Calculated properties

vacancy-ordered double perovskite Cs2SnCl6, aluminum at the tin position, 1 of 4 replaced
functional: HSE
calculated largest gap near E_F: 3.327 eV
calculated HOMO-LUMO gap: 0.475 eV
M_tot per cell: 1 Bohr magnetons
maximum spin magnetic moment on a single atom: 0.129 Bohr magnetons
expt.: undoped Cs2SnCl6 (Fm-3m): optical gap 4.53 eV (powder, diffuse reflectance)

zinc-blende CdSe (F-43m)
functional: GGA-PBEsol
VRH Poisson's ratio: 0.365
polycrystalline longitudinal elastic wave velocity v_l: 3.611 km s⁻¹
v_t (polycrystal): 1.666 km s⁻¹
Debye temperature derived from elastic moduli: 183.5 K
expt.: CdSe (P63mc): Poisson's ratio 0.38 (polycrystal, 295 K, from pulse-echo speeds of sound), longitudinal speed of sound 3.63 km/s, transverse speed of sound 1.59 km/s, Debye temperature 181 K

Li2ZrMoO6 (R3), neutral Mo-on-Zr antisite, 40-atom cell, from the pure elements
functional: GGA-PBE
defect formation energy: 4.6 eV

Pt2SSe3 (P3m1), I substituting for Se (site 3 of 3), 16.7% I
functional: PBE+D3(BJ)
electronic DOS in a window of about ±0.4 eV centered on the Fermi energy: 0.357 states/eV per atom

hexagonal La2O3 (P-3m1)
functional: r²SCAN
remark: doubtful: it includes the strain energy of another functional's geometry
formation enthalpy: -3.8 eV atom⁻¹
expt.: formation enthalpy -1793.7 kJ/mol (A-type hexagonal)

GaBAs2 (R3m)
functional: HSE06@PBE
calculated largest gap near E_F: 1.091 eV
calculated HOMO-LUMO gap: 1.091 eV

Mg2ZnO3 (P3m1), aluminum at the magnesium position (site 3 of 4), doped with 25% aluminum
functional: r²SCAN
a: 3.273 angstrom
length of lattice vector c: 15.37 angstrom
⟨d_NN⟩ (dopant site, 4-fold coordination): 1.909 angstrom
ΔV_atom/V_atom: 0.717 %

Hf2Zr3N5(100) (C2/m), d_slab = 4.6 Å
functional: r2SCAN+SOC
work function Φ: 3.9 eV

B4SbP3 (P-43m), neutral phosphorus vacancy, calculated in a cell of 32 atoms
functional: MS2
M_tot per cell: 1 Bohr magnetons
maximum spin magnetic moment on a single atom: 0.036 Bohr magnetons

CuS (Cmcm)
functional: LDA
a: 3.648 angstrom
lattice constant b: 6.501 angstrom
length of lattice vector c: 15.84 angstrom
expt.: a = 3.763, b = 6.568, c = 16.225 Å (8 K, diffraction, on the paper's own axes)

InGaSe2 (Pm)
functional: PBE+D3(BJ)
mean layer spacing: 8.149 angstrom

Hf4Al2CN (P-3m1), neutral hafnium vacancy (next to 3 C), calculated in a cell of 32 atoms
functional: GGA-PBEsol
average displacement of first-nearest-neighbor atoms away from the defect site: 0.093 angstrom
greatest distance moved by any host atom: 0.105 angstrom

M'-YTaO4, tungsten at the tantalum position, 1 of 4 replaced
functional: GGA-PBE
remark: doubtful: it includes the strain energy of another functional's geometry
substitution energy E_sub: 3.7 eV

Cs2TeBr5Cl (I4mm)
functional: r²SCAN
electron effective mass m*: 0.45 m_e

Ga4SeS3 (P3m1), ε_biaxial = -0.8%, strain plane (0001)
functional: PBE0@PBE
calculated largest gap near E_F: 2.903 eV
calculated HOMO-LUMO gap: 2.903 eV

GeSi2N4 (Imma), neutral hydrogen in an interstitial position, calculated in a cell of 28 atoms
functional: GGA-PBEsol
greatest distance moved by any host atom: 0.228 angstrom

TiMoCo(010) (Ima2), d_slab = 5.8 Å
functional: MACE-MPA-0 (machine-learned potential)
surface energy σ: 2.5 J m-2

Cu2Sb-type MnAlGe (P4/nmm), (100) surface, 3.9 Å film
functional: LDA
calculated energy gap: 0.0 eV
expt.: bulk MnAlGe (P4/nmm): band gap 0 eV (metallic, no gap)

WMoN2 (Cm), neutral tungsten-on-molybdenum antisite defect (site 2 of 2), 24-atom supercell, elemental reference states
functional: PET-OMat-S (machine-learned potential)
defect formation energy: 0.4 eV

VMn2Si (Fm-3m), (110) surface, 7.9 Å film
functional: GGA-PBEsol
remark: doubtful
surface energy σ: 3.0 J m-2

Cs2PdPt2Se4(110) (Fmmm), d_slab = 8.6 Å
functional: r²SCAN
average nearest-neighbor distance ⟨d_NN⟩: 2.698 angstrom
slab thickness between the outermost nuclei: 7.241 angstrom
shortest nearest-neighbor distance: 2.347 angstrom

Ca2ZnGeSi2 (Pmm2)
functional: GGA-PBE
electronic DOS in a window of about ±0.4 eV centered on the Fermi energy: 0.339 states/eV per atom

TaMoN2 (P3m1), neutral tantalum vacancy (site 1 of 2), calculated in a cell of 32 atoms
functional: GGA-PBEsol
electronic DOS in a window of about ±0.4 eV centered on the Fermi energy: 0.410 states/eV per atom

WMoO6 (Pmn2_1), 2D sheet, 2-layer slab
functional: rev-vdW-DF2
electron affinity (EA): 7.2 eV